Calculated properties

| formula | symmetry | system | method | remark | result | experiment |
|---|---|---|---|---|---|---|
| CrAg8 | I4/mmm | - | r²SCAN | - | D(E) averaged from about 0.4 eV below to about 0.4 eV above E_F 0.280 states/eV per atom; largest local magnetic moment (spin contribution) 4.125 μ_B | - |
| K2CuIrH6 | P-3m1 | (11-20) surface plane, 5.6 Å film | HSE | - | conduction band minimum below the vacuum level 1.4 eV | - |
| CuAuO2 | I4122 | Pb substituting for Au, 1 in 8 | r²SCAN | - | a-axis lattice constant 4.418 Å; c 10.65 Å; mean dopant–neighbour distance over the 4 closest atoms 2.360 Å; atomic volume change ΔΩ/Ω_0 1.664 % | - |
| L12 NbRh3 | - | (111) surface plane, 11.1 Å film | mBEEF | doubtful: it includes the strain energy of another functional's geometry | E_surf 2.4 J m-2 | - |
| ZrCoGe | Pnma | (100) surface plane, 13.0 Å film | HSE | - | electron work function 4.7 eV | - |
| Zn3Cd2S4Se | P1 | - | HSE | - | E_mix (ref. Cd5S4Se and Zn5S4Se, both I-4) 7.760 meV per atom | - |
| Ca2CoNi3As4 | P-4m2 | neutral Ni interstitial, 30-atom cell | GGA-PBEsol | - | greatest distance moved by any host atom 0.360 Å | - |
| MnTe2 | P-3m1 | Fe replacing Mn, 1 in 9 | DFT-LDA | - | D(E) averaged from about 0.4 eV below to about 0.4 eV above E_F 0.763 states/eV per atom; degree of spin polarisation around E_F -17.48 %; net spin magnetic moment per cell 25.71 μ_B; largest local magnetic moment (spin contribution) 3.211 μ_B | - |
| orthorhombic perovskite ZnGeO3 | - | (100) surface plane, 5.1 Å film | HSE | - | ionization potential 7.3 eV | - |
| BaGdAuSe3 | Cmcm | neutral Au vacancy, 36-atom cell, from the pure elements | r²SCAN | - | ΔE_f 0.5 eV | - |
| Fe3PtPd3Ni5 | Pm | - | r2SCAN+rVV10 | - | D(E) averaged from about 0.4 eV below to about 0.4 eV above E_F 0.634 states/eV per atom; degree of spin polarisation around E_F -55.05 %; largest local magnetic moment (spin contribution) 3.425 μ_B | - |
| W3Mo5 | Pmm2 | - | r2SCAN+SOC | - | D(E) averaged from about 0.4 eV below to about 0.4 eV above E_F 0.520 states/eV per atom | - |
| RhCuSe4 | P2/m | (100) surface plane, 19.2 Å film | HSE | - | electron work function 6.2 eV | - |
| Sr2Ni3 | - | film, in (100) orientation,, about 8 Å thick, with Eu for the outermost Sr | HISS | doubtful: the cells may be in different spin or electronic states, so their differences needn't come from the stated change | D(E) averaged from about 0.2 eV below to about 0.2 eV above E_F 0.376 states/eV per atom | - |
| Hg3Zn5S8 | Pm | neutral Hg vacancy (site 3 of 3), 32-atom cell, from the pure elements | BEEF-vdW | doubtful: it includes the strain energy of another functional's geometry | ΔE_f 1.8 eV | - |
| LiBi4Nb3O14 | C2/c | neutral Bi vacancy (7-fold site), 44-atom cell | DD-r2SCANH | - | theoretical largest energy gap near the Fermi level 1.673 eV; theoretical energy gap between occupied and unoccupied states 1.673 eV; net spin magnetic moment per cell 1 μ_B; largest local magnetic moment (spin contribution) 0.227 μ_B | undoped LiBi4Nb3O14 (C2/c): band gap 3.0 eV (UV-visible spectra) |
| Pt5Cu | C2/m | (100) surface plane, 5.8 Å film | r²SCAN | - | E_surf 1.9 J m-2 | - |
| Sr8In2P | P-1 | - | SOGGA | - | D(E) averaged from about 0.4 eV below to about 0.4 eV above E_F 0.906 states/eV per atom | - |
| Pd2Ge3 | Pnma | (100) surface plane, 8.4 Å film | r²SCAN | doubtful | D(E) averaged from about 0.2 eV below to about 0.2 eV above E_F 0.652 states/eV per atom | - |
| PdNi5 | P-62m | (10-10) surface plane, 15.1 Å film | r²SCAN | - | theoretical E_gap 0.0 eV | - |
| ScAgP2Se6 | P-31c | isolated sheet, 1 layer | r2SCAN+D3(BJ) | - | cleavage energy E_cl 0.3 J m-2 | - |
| RbHS | P21/m | (010) surface plane, 5.0 Å film | r²SCAN | - | conduction band minimum below the vacuum level 1.3 eV | - |
| Ni9Al2Ga | P4/mmm | - | PBEsol+DMFT | - | largest persistent d-electron local moment in the paramagnet 0.158 μ_B; maximum instantaneous local moment of a d shell 1.011 μ_B; mass enhancement m*/m 1.670 | - |
| zircon-type ScAsO4 | I41/amd | (110) surface, 4.8 Å film | GGA-PBEsol | - | E_surf 0.8 J m-2 | - |
| TiRh4Al5 | P4/mmm | (110) surface plane, 6.3 Å film | r²SCAN | - | electron work function 4.6 eV | - |
| Y2TeS | P63/mmc | (11-20) surface plane, 4.0 Å film | HSE | - | theoretical E_gap 0.0 eV | - |
| Mg4Ag3 | I4/mmm | (100) surface plane, 6.6 Å film | MACE-MPA-0 (machine-learned potential) | - | E_surf 0.9 J m-2 | - |
| Y2C | Fd-3m | (001) surface plane, 5.1 Å film | HSE | doubtful | theoretical E_gap 0.2 eV | bulk Y2C (R-3m): band gap 0 eV (metallic, no gap) |
| TaNb9 | P4/mmm | - | HISS | - | theoretical E_gap 0.0 eV | - |
| GaB4P5 | Imm2 | Al replacing B (site 1 of 2), 1 in 12 | HSE | - | theoretical largest energy gap near the Fermi level 1.106 eV; theoretical energy gap between occupied and unoccupied states 1.106 eV | - |
| Zr4CrZn3 | P4/mmm | (110) surface plane, 9.3 Å film | HISS | - | net magnetization 0.0 μB/atom | - |
| Rh5Cu | C2/m | (100) surface plane, 11.9 Å film | r²SCAN | - | electron work function 4.4 eV | - |